{"compound": "ordered InSe0.5S0.5", "system": "2D sheet", "method": "DFT-LDA", "remark": "doubtful", "electron affinity [eV]": 4.7}
{"compound": "monoclinic ordered TaMoS2.5Se1.5", "space_group": "#6", "method": "PBE+D3(BJ)", "volume [Å³ per atom]": 19}
{"compound": "monoclinic Li6SiWO8", "space_group": "#6", "method": "PET-OMAD-S (machine-learned potential)", "remark": "without LO-TO splitting", "top optical phonon [cm⁻¹]": 913}
{"compound": "monoclinic ordered Si2.5Ge0.5N4", "space_group": "#6", "method": "GGA-PBEsol", "hole mass (harmonic mean over directions) [m_e]": 1.068}
{"compound": "Mg2CdWTe6", "space_group": "Fm-3m", "method": "GGA-PBE", "computed band gap [eV]": 0.0}
{"compound": "trigonal ZrV2N3", "space_group": "#164", "method": "optB88-vdW", "volume [Å³ per atom]": 10}
{"compound": "rhombohedral ordered Hg0.4Zn0.6O", "space_group": "#160", "method": "SevenNet-l3i5 (machine-learned potential)", "volume [Å³ per atom]": 15}
{"compound": "orthorhombic manganese disulfide (MnS2)", "space_group": "#58", "system": "+0.75% uniaxial strain along [100]", "method": "AM05", "volume [Å³ per atom]": 13, "observed": "unstrained MnS2 (Pa-3): volume = 18.76 Å³/atom (diffraction)"}
{"compound": "rhombohedral barium titanate", "method": "GW (G₀W₀@PBE)", "computed band gap [eV]": 4.3, "observed": "BaTiO3 (P4mm): band gap = 3.3 eV (n-type)"}
{"compound": "CoPd2Ni3", "space_group": "Amm2", "system": "-2.4% biaxial strain in the (001) plane", "method": "vdW-DF-cx", "computed band gap [eV]": 0.0}
{"compound": "B2 nitinol", "system": "at 9 GPa", "method": "GGA-PBE", "computed band gap [eV]": 0.0, "observed": "TiNi (austenite, Pm-3m) at ambient pressure: band gap = 0 eV (metallic, no gap)"}
{"compound": "rhombohedral Sn5Bi", "space_group": "#166", "method": "PET-OMat-S (machine-learned potential)", "volume [Å³ per atom]": 32}
{"compound": "trigonal Cd2AsBr", "space_group": "#156", "method": "PET-OMat-S (machine-learned potential)", "lowest optical phonon at the zone centre (negative if imaginary) [cm⁻¹]": 33.19}
{"compound": "orthorhombic SrPbZr2O6", "space_group": "#25", "system": "at 2.5 GPa", "method": "GGA-PBE", "volume [Å³ per atom]": 15}
{"compound": "aluminum antimonide (AlSb)", "method": "GGA-PBE", "bulk modulus [GPa]": 50, "observed": "bulk modulus = 58.2 GPa"}
{"compound": "orthorhombic TiTaO4", "space_group": "#31", "system": "+2% biaxial strain in the (100) plane", "method": "GGA-PBE", "net moment [μB per atom]": 0.1}
{"compound": "monoclinic ordered Zr0.25Ti0.75Si0.5Ge0.5", "space_group": "#6", "system": "-1.6% biaxial strain in the (010) plane", "method": "MACE-MPA-0 (machine-learned potential)", "energy relative to the unstrained cell [meV/atom]": 7.374, "mean in-plane stress, positive in tension [GPa]": -4.692}
{"compound": "rhombohedral Cd5Be2S7", "space_group": "#160", "method": "PET-OMat-S (machine-learned potential)", "lowest optical phonon at the zone centre (negative if imaginary) [cm⁻¹]": 26.17}
{"compound": "TiPbSe2Te2", "system": "2D sheet, on the lattice of TiSnSe2Te2", "method": "MS2", "density of states within about 0.2 eV of the Fermi level [states/eV per atom]": 0.421}
{"compound": "monoclinic Ti2NbMoS8", "space_group": "#12", "method": "GFN1-xTB (tight binding)", "volume [Å³ per atom]": 17}
{"compound": "In7GaWSe7", "space_group": "P3m1", "method": "r²SCAN+rVV10", "energy of formation [eV per atom]": -0.3}
{"compound": "monoclinic cesium tetrachloromercurate (Cs2HgCl4)", "space_group": "#4", "system": "+0.8% biaxial strain in the (010) plane", "method": "PBEsol+D3(BJ)", "remark": "doubtful: it relaxed to a cell whose proportions differ from the given one's by over 8%", "mean electron mass [electron masses]": 0.53}
{"compound": "cubic nickel beryllide (NiBe)", "space_group": "#221", "method": "r²SCAN", "remark": "doubtful", "bulk modulus [GPa]": 197}
{"compound": "trigonal LiAg2H6", "space_group": "#150", "system": "+3% biaxial strain in the (10-10) plane", "method": "r²SCAN+D3(BJ)", "density of states within about 0.2 eV of the Fermi level [states/eV per atom]": 0.113}
{"compound": "ordered SnS0.5Se0.5", "system": "2D sheet", "method": "GGA-PBEsol", "electron affinity [eV]": 3.4}
{"compound": "orthorhombic-I ZrO2", "space_group": "Pbca", "method": "HSE06@PBE", "computed band gap [eV]": 5.5, "observed": "ZrO2 (phase not stated): band gap = 5.83 eV"}
{"compound": "monoclinic Sc8P3I3", "space_group": "#12", "method": "r²SCAN", "volume [Å³ per atom]": 24}
{"compound": "hexagonal CoAg", "space_group": "#187", "system": "spins alternating (10-11) planes", "method": "GGA-PBEsol", "net moment [μB per atom]": 0.0}
{"compound": "monoclinic titanium orthosilicate (TiSiO4)", "space_group": "#3", "system": "+2.25% uniaxial strain along [010], other dimensions held", "method": "PBE0", "computed band gap [eV]": 6.4}
{"compound": "tetragonal Mg2SO", "space_group": "#123", "method": "r²SCAN", "density [g/cm³]": 2.918, "mean distance to the nearest neighbour [Å]": 2.376, "lattice constant a [Å]": 3.403, "lattice constant c [Å]": 4.752, "mean distance from the Mg site to its 6 nearest neighbours [Å]": 2.396}
{"compound": "hexagonal GaVC2", "space_group": "#186", "method": "GGA-PBE", "computed band gap [eV]": 0.5}
{"compound": "molybdenum disulfide (MoS2)", "system": "2D sheet", "method": "GGA-PBE", "electron affinity [eV]": 4.2}